Nd<sub>2</sub>BiO<sub>2</sub> (I4/mmm, #139) | HSEsol | net magnetic moment 1.2 μB per atom
Fe3Al2Si (P4/mmm) | DFT (LDA) (remark: doubtful: the result may owe much to the strain of another method's geometry) | net magnetic moment 0.2 μB per atom
BaLaCoO<sub>4</sub> (I4mm, #107) | mBEEF | net magnetic moment 0.4 μB per atom
L12-ordered Ni<sub>3</sub>Co, +2.4% biaxial strain in the (001) plane | DFT (r2SCAN) (remark: doubtful: the cells may be in different spin or electronic states, so their differences needn't come from the stated change) | net magnetic moment 1.0 μB per atom [measured: unstrained Co0.25Ni0.75 (alloy, Fm-3m): saturation moment per atom = 0.89 μB]
Fe7Pd (Im-3m) | WC | net magnetic moment 2.3 μB per atom
Pb<sub>2</sub>NiF<sub>6</sub> (P-3, #147) | r2SCAN+rVV10 | net magnetic moment 0.2 μB per atom
inverse Heusler Fe<sub>2</sub>CoSi (F-43m, #216), +0.75% biaxial strain in the (001) plane | DFT (LDA) | net magnetic moment 1.2 μB per atom [measured: unstrained Fe2CoSi (F-43m): saturation moment per atom = 1.3 μB (polycrystal, 1.8 K, SQUID magnetometry)]
InFeB<sub>2</sub>O<sub>6</sub> (R-3, #148), -2% uniaxial strain along [11-20] | DFT (r2SCAN) (remark: not the ground state) | net magnetic moment 0.5 μB per atom